RuNiSi2 (P21), +1% uniaxial strain along [010] by r2SCAN -> volume 12.1 Å³/atom
BaAg2SnSe4 (I222), -3% uniaxial strain along [001] by PBE -> volume 29.2 Å³/atom [experimental value: unstrained BaAg2SnSe4 (I222): volume 27.81 Å³/atom (298 K, diffraction)]
monoclinic LiZn2O3 (C2/c) by PBEsol -> volume 9.1 Å³/atom
hexagonal LaCu2 (P6/mmm) by PBE -> volume 21.0 Å³/atom [experimental value: volume 20.76 Å³/atom (diffraction)]
Pb2CoZnS4 (P4/mmm), at 3 GPa by PET-OMat-S (machine-learned potential) -> volume 23.9 Å³/atom
LaBiSc2O6 (P4/mmm) by PBE -> volume 13.6 Å³/atom
rhombohedral ZnGeN2 (R3m) by PET-OMat-S (machine-learned potential) -> volume 11.9 Å³/atom [experimental value: ZnGeN2 (Pna21): volume 11.40 Å³/atom (diffraction)]
wurtzite-derived MgGeN2, -1.5% equibiaxial strain in (001) by PET-OMAD-S (machine-learned potential) -> volume 11.6 Å³/atom
Au2PdIn3Sn6 (Cm), +1.5% biaxial strain in the (100) plane by PET-OMAD-S (machine-learned potential) -> volume 25.0 Å³/atom
rhombohedral BiCu3S3 (R-3) by PBEsol -> volume 18.1 Å³/atom [experimental value: BiCu3S3 (P212121): volume 19.26 Å³/atom (diffraction)]
hexagonal WVS4 (P-6m2), -3% equibiaxial strain in (0001) by PBE+D3(BJ) -> volume 16.1 Å³/atom
B20 CoSi (P2_13), -2% equibiaxial strain in (001) by r2SCAN -> volume 10.4 Å³/atom